Simulation summary

In3Ga5Te3Se5 (space group P3m1), +1.5% biaxial strain in the (0001) plane
functional: PBE+D3(BJ)
energy relative to the unstrained cell: 2.539 meV/atom
mean in-plane stress, positive in tension: 1.060 GPa

B2 RuAl (space group Pm-3m), -1.5% uniaxial strain along [001]
functional: PET-OMAD-S (machine-learned potential)
volume: 13 Å³/atom
lab value: unstrained RuAl (Pm-3m): volume 13.39 Å³/atom (diffraction)

RhSi (space group P21/c), uniaxial strain ∥ [001]: -3.6%, transverse dimensions constant
functional: PBE
energy relative to the unstrained cell: 18.22 meV/atom
uniaxial stress, positive in tension: -12.20 GPa

Li2NbBiO6 (space group R3)
functional: PBE
volume: 13 Å³/atom